Simulation summary

| formula | symmetry | case | measured | functional | remark | volume [Å³ per atom] |
|---|---|---|---|---|---|---|
| double perovskite IrZnLa₂O₆ | - | 5 GPa | - | MACE-MPA-0 (machine-learned potential) | - | 12.6 |
| Al₂Ni₅Co | I4/mmm | - | - | r2SCAN | - | 11.1 |
| C₂₆H₈Br₂F₁₄N₂O₄ | P1̄ | 1 GPa | C26H8Br2F14N2O4 (P-1) at ambient pressure: volume = 11.57 Å³/atom (100 K, diffraction) | rVV10 | - | 10.6 |
| Be₂KF₅ | C2 | - | - | HSE06 | - | 13.8 |
| AgAl3 | P63/mmc | - | - | rSCAN | - | 17.9 |
| C₆H₁₆O₁₄ | P1̄ | biaxially strained by -0.5% in the (001) plane | unstrained C6H16O14 (P-1): volume = 7.50 Å³/atom (295 K, diffraction) | rVV10 | - | 7.3 |
| SnCu₁₄Mn | P4/mmm | - | - | r2SCAN | - | 12.3 |
| PbSr₄S₅ | I4/mmm | - | - | PBEsol | - | 26.5 |
| β-cristobalite silica | I4̄2d | - | SiO2 (P3221): volume = 12.58 Å³/atom (298 K, diffraction) | MACE-MPA-0 (machine-learned potential) | - | 15.8 |
| Fe₃RuTi₄ | I4/mmm | 2 GPa | - | MACE-MPA-0 (machine-learned potential) | - | 13.3 |
| C₂₂Br₁₄ | C2/m | - | - | HSE06+D3 | - | 21.5 |
| PbAlFe | I4mm | - | - | PBEsol | doubtful: two programs disagree under PBEsol | 17.3 |
| ZrSrSb₂ | R3̄m | - | - | PET-OMAD-S (machine-learned potential) | - | 29.2 |
| AlNi₂V | Fm3̄m | - | - | r2SCAN | - | 11.9 |
| Hg₆S₅Se | P31m | - | - | Stillinger-Weber (force field) | - | 25.6 |
| Ni2AgCu5 | C2/m | +2% biaxial strain in the (010) plane | - | PBEsol | - | 12.0 |